DFT results

We ran LAK on neutral N in an interstitial position in hcp zirconium (36-atom cell) and found that its density of states within about 0.4 eV of the Fermi energy is 0.800 states/eV per atom. When the (11-20) face of ordered Sn0.25Si0.25Ge0.5 (R3m, No. 160) (8.2 Å film, hydrogen-capped) is calculated with PBE, the ionization potential (IP) is 4.53 eV. When the (100) surface of CoCuO4 (Cmmm) (9.1 Å film) is calculated with revPBE (remark: doubtful: the run may have ended in a false, metastable or unconverged electronic or spin state), the density of states within about 0.2 eV of the Fermi energy is 0.732 states/eV per atom, the spin polarisation near the Fermi level is 12.02 % and the largest atomic spin magnetic moment is 1.125 μB. When the (110) face of GeO2 (germanium dioxide) (C2221, No. 20) (4.4 Å film) is calculated with PBE, the ionization potential (IP) is 8.11 eV. When a neutral Al vacancy in ordered In0.5Al0.5Sb (P-4m2, No. 115) (32-atom cell) is calculated with LDA, the mean outward NN displacement Δr around the defect is -0.404 Å and the largest host-atom relaxation distance is 0.408 Å. When a neutral Cu vacancy in AgCuIn4 (I422, No. 97) (24-atom cell) is calculated with PBEsol, the mean outward NN displacement Δr around the defect is -0.030 Å and the largest host-atom relaxation distance is 0.083 Å. We ran SevenNet-l3i5 (machine-learned potential) on Ge2NiPt (P21/m, No. 11) and found that its volume is 15.3 A^3/atom. When a sheet of AsPS3 (P21/c) (4 layers) is calculated with r2SCAN+D4, the ionization potential (IP) is 5.85 eV. When Sr substituting for Ce in CeLaH4 (R-3m) (25% Sr) is calculated with LAK (remark: doubtful: the cells may be in different spin or electronic states, so their differences needn't come from the stated change), the density of states within about 0.4 eV of the Fermi energy is 0.325 states/eV per atom, the spin polarisation near the Fermi level is 18.89 %, the total spin moment per cell is 3.889 μB and the largest atomic spin magnetic moment is 1.062 μB. We ran SevenNet-0 (machine-learned potential) on Ga2Nb3V3 (R32, No. 155) and found that its E_form is -0.17 eV atom⁻¹. When Al2As5Ga2In4Sb3 (Cm, No. 8) is calculated with PBE, the E_form is -0.22 eV atom⁻¹. When the (100) surface of In2SeS (Pmn21) (6.1 Å film) is calculated with PBE0@PBE (remark: doubtful: the step to a band edge, which was taken from another method's bands, may not hold here), the ionization potential (IP) is 6.38 eV. When the (010) face of CSi7 (Cm, No. 8) (7.3 Å film) is calculated with PW91, the work function is 4.85 eV. We ran HSE06@PBE on a N substitutional on O (site 1 of 3) in HfO8Si3 (C2/m, No. 12) (12.5% N) and found that its calculated HOMO-LUMO gap is 2.965 eV, its total spin moment per cell is 1 μB and its largest atomic spin magnetic moment is 0.312 μB. We ran r2SCAN on In6SSe3Te2 (Cm, No. 8) (remark: doubtful: it includes the strain energy of another functional's geometry) and found that its energy relative to the composition-weighted average of In6Se5S and In6Te5S in their Cm forms is 8.775 meV atom⁻¹. We ran r2SCAN on the (100) face of PdPtSi (I-4m2, No. 119) (6.1 Å film) and found that its density of states within about 0.2 eV of the Fermi energy is 0.213 states/eV per atom. We ran HSE06@PBE on the (110) surface of zinc-blende GaAs (F-43m) (4.0 Å film) and found that its conduction band minimum below the vacuum level is 3.37 eV. As measured, it has an electron affinity of 4.07 eV (single crystal, (110) face, photoelectric threshold minus gap). We ran PBEsol on the (11-20) face of Ag2AlCu2 (R3m, No. 160) (4.2 Å film) and found that its surface energy per unit area is 1.34 J/m^2. When La3TeS2 (I4/mmm) is calculated with WC, the density of states within about 0.4 eV of the Fermi energy is 0.541 states/eV per atom. We ran PBE on a W substitutional on Al in sapphire (alumina) (1 in 16) and found that its ΔE_sub is 6.77 eV. We ran B3LYP on HfZrGeSiO8 (I-4) (remark: doubtful: it includes the strain energy of another functional's geometry) and found that its energy relative to the composition-weighted average of Zr2GeSiO8 and Hf2GeSiO8 in their I-4 forms is 0.032 meV atom⁻¹. We ran PBEsol+D3(BJ) on an Al substitutional on Zn in MgO6Sn2Zn (R3, No. 146) (1 in 4) and found that its ΔE_sub is -2.43 eV. When L12-ordered Au3Cu is calculated with r2SCAN, the unit cell dimension a is 4.013 Å. When it is measured, a = 3.965 Å (diffraction). We ran PET-OMat-S (machine-learned potential) on the (110) face of CuAu-type NiPt (11.4 Å film) and found that its surface energy per unit area is 2.13 J/m^2. We ran PBE on the (0001) face of 4H-silver (7.2 Å film) and found that its density of states within about 0.2 eV of the Fermi energy is 0.302 states/eV per atom. We ran PBE on the (110) surface of B2 CoTi (Pm-3m) (6.3 Å film) and found that its mean distance to the closest neighbouring atom is 2.494 Å, its vertical distance between the film's topmost and bottommost nuclei is 4.324 Å and its shortest interatomic distance is 2.405 Å. When a Br substitutional on Cl in chlorargyrite (silver chloride) (1 in 16) is calculated with PBE, the unit cell dimension a is 5.626 Å, the average distance from the dopant site to its 6 nearest neighbors is 2.864 Å and the volume change per atom is 0.839 %. We ran PBE on LaBiAl2O6 (I-42m) and found that its volume is 11.1 A^3/atom. When BaO6Ru2Sr (Imm2, No. 44) is calculated with SCAN, the density of states within about 0.4 eV of the Fermi energy is 0.862 states/eV per atom and the largest atomic spin magnetic moment is 0.001 μB. We ran PBE on the (100) surface of KMnP (P4/nmm) (7.6 Å film) (remark: not the ground state) and found that its surface energy per unit area is 0.65 J/m^2. We ran HSE06@PBE on a B substitutional on Be in BeBr2 (beryllium bromide) (Ibam, No. 72) (25% B) and found that its total spin moment per cell is 1 μB and its largest atomic spin magnetic moment is 0.149 μB. We ran PBEsol on the (10-10) face of CrN3Ti2 (P-3m1, No. 164) (5.1 Å film) (remark: doubtful: the result may have an error that comes from the set-up or the analysis) and found that its largest atomic spin magnetic moment is 0.720 μB.